Simulation summary

| crystal | space group | case | functional | result | lab value |
|---|---|---|---|---|---|
| ordered W₀.₅Mo₀.₅SSe | Pm | -1% biaxial strain in the (001) plane | PBE+D3(BJ) | unit-cell edge length a 5.506 angstrom; lattice parameter b 3.181 angstrom; unit-cell parameter c 12.53 angstrom; theoretical density 7.591 g/cm3; mean nearest-neighbour distance 2.439 angstrom; shortest S nearest-neighbour distance 2.395 angstrom | - |
| Nb₆AsP₅ | Imm2 | +0.8% uniaxial strain along [010] | DFT-PBEsol | unit-cell edge length a 3.334 angstrom; lattice parameter b 10.08 angstrom; unit-cell parameter c 11.31 angstrom; theoretical density 6.876 g/cm3; mean nearest-neighbour distance 2.519 angstrom; shortest Nb nearest-neighbour distance 2.486 angstrom | - |
| copper aluminium ditelluride (CuAlTe₂) | P3m1 | - | DFT-PBEsol | unit-cell edge length a 4.234 angstrom; unit-cell parameter c 6.960 angstrom; theoretical density 5.314 g/cm3; mean nearest-neighbour distance 2.550 angstrom; shortest Al nearest-neighbour distance 2.550 angstrom; maximum distance from Al to its first-shell neighbors 2.721 angstrom | CuAlTe2 (chalcopyrite, I-42d): density 5.5 g/cm³ |
| LiPd2FeO4 | C2/m | +3% biaxial strain in the (010) plane | DFT-PBE | unit-cell edge length a 12.40 angstrom; lattice parameter b 2.768 angstrom; unit-cell parameter c 5.207 angstrom; theoretical density 6.352 g/cm3; mean nearest-neighbour distance 1.935 angstrom; shortest O nearest-neighbour distance 1.877 angstrom | - |
| Bi₂SbTe₃ | P3̄m1 | - | DFT-PBEsol | unit-cell edge length a 4.750 angstrom; unit-cell parameter c 9.578 angstrom; theoretical density 8.184 g/cm3; mean nearest-neighbour distance 3.164 angstrom | - |
| Sr₂BiTaO₆ | Amm2 | -1% biaxial strain in the (010) plane | DFT-PBEsol | unit-cell edge length a 8.092 angstrom; lattice parameter b 6.226 angstrom; unit-cell parameter c 6.457 angstrom; theoretical density 6.750 g/cm3; mean nearest-neighbour distance 2.087 angstrom; shortest Bi nearest-neighbour distance 2.219 angstrom | - |
| edgarbaileyite (Hg₆Si₂O₇) | - | -0.8% uniaxial strain along [100] | PBE+D3(BJ) | unit-cell edge length a 11.84 angstrom; lattice parameter b 7.640 angstrom; unit-cell parameter c 6.105 angstrom; theoretical density 8.815 g/cm3; mean nearest-neighbour distance 1.854 angstrom; shortest Si nearest-neighbour distance 1.626 angstrom | Hg6Si2O7 (C2/m): a = 11.725, b = 7.698, c = 5.967 Å (Guinier X-ray powder diffraction, on the paper's own axes); unstrained Hg6Si2O7 (edgarbaileyite, C2/m): density 9.4 g/cm³ (directly measured) |
| CoPtNi₂Si₄ | Pm | +0.8% uniaxial strain along [100] | DFT-PBE | unit-cell edge length a 5.278 angstrom; lattice parameter b 3.359 angstrom; unit-cell parameter c 5.829 angstrom; theoretical density 7.774 g/cm3; mean nearest-neighbour distance 2.314 angstrom; shortest Pt nearest-neighbour distance 2.375 angstrom | - |
| Zn2SeTe | P3m1 | +3% uniaxial strain along [0001] | DFT-PBE | unit-cell edge length a 4.186 angstrom; unit-cell parameter c 7.123 angstrom; theoretical density 5.183 g/cm3; mean nearest-neighbour distance 2.559 angstrom; shortest Se nearest-neighbour distance 2.525 angstrom; maximum distance from Se to its first-shell neighbors 2.552 angstrom | - |
| Ag₅CuSn₂ | Pmm2 | - | DFT-r2SCAN | unit-cell edge length a 4.719 angstrom; lattice parameter b 5.897 angstrom; unit-cell parameter c 5.198 angstrom; theoretical density 9.647 g/cm3; mean nearest-neighbour distance 2.887 angstrom; shortest Cu nearest-neighbour distance 2.872 angstrom | - |
| PbHfO₂S | P4/mmm | at 7.5 GPa | DFT-PBEsol | unit-cell edge length a 4.041 angstrom; unit-cell parameter c 4.978 angstrom; theoretical density 9.187 g/cm3; mean nearest-neighbour distance 2.282 angstrom; shortest O nearest-neighbour distance 2.021 angstrom; maximum distance from O to its first-shell neighbors 2.021 angstrom | - |
| Ga₆PAs₅ | P3m1 | - | DFT (LDA) | unit-cell edge length a 3.942 angstrom; unit-cell parameter c 19.29 angstrom; theoretical density 5.271 g/cm3; mean nearest-neighbour distance 2.403 angstrom | - |
| Ge₇Si₅ | Cm | - | DFT-PBEsol | unit-cell edge length a 13.08 angstrom; lattice parameter b 3.950 angstrom; unit-cell parameter c 11.14 angstrom; theoretical density 4.141 g/cm3; mean nearest-neighbour distance 2.386 angstrom; interaxial angle β in the conventional cell 115.3 ° | - |
| HfGeO4 | P-4m2 | - | DFT-PBE | unit-cell edge length a 3.463 angstrom; unit-cell parameter c 5.448 angstrom; theoretical density 8.009 g/cm3; mean nearest-neighbour distance 1.964 angstrom | - |
| ordered In₀.₄Al₀.₆As₀.₈Sb₀.₂ | R3m | - | DFT-PBEsol | unit-cell edge length a 4.202 angstrom; unit-cell parameter c 51.38 angstrom; theoretical density 4.642 g/cm3; mean nearest-neighbour distance 2.509 angstrom; shortest Al nearest-neighbour distance 2.449 angstrom; maximum distance from Al to its first-shell neighbors 2.615 angstrom | - |
| Ga₄Br₇ | R3̄m | - | DFT-r2SCAN | unit-cell edge length a 7.361 angstrom; unit-cell parameter c 44.95 angstrom; theoretical density 3.959 g/cm3; mean nearest-neighbour distance 2.566 angstrom | - |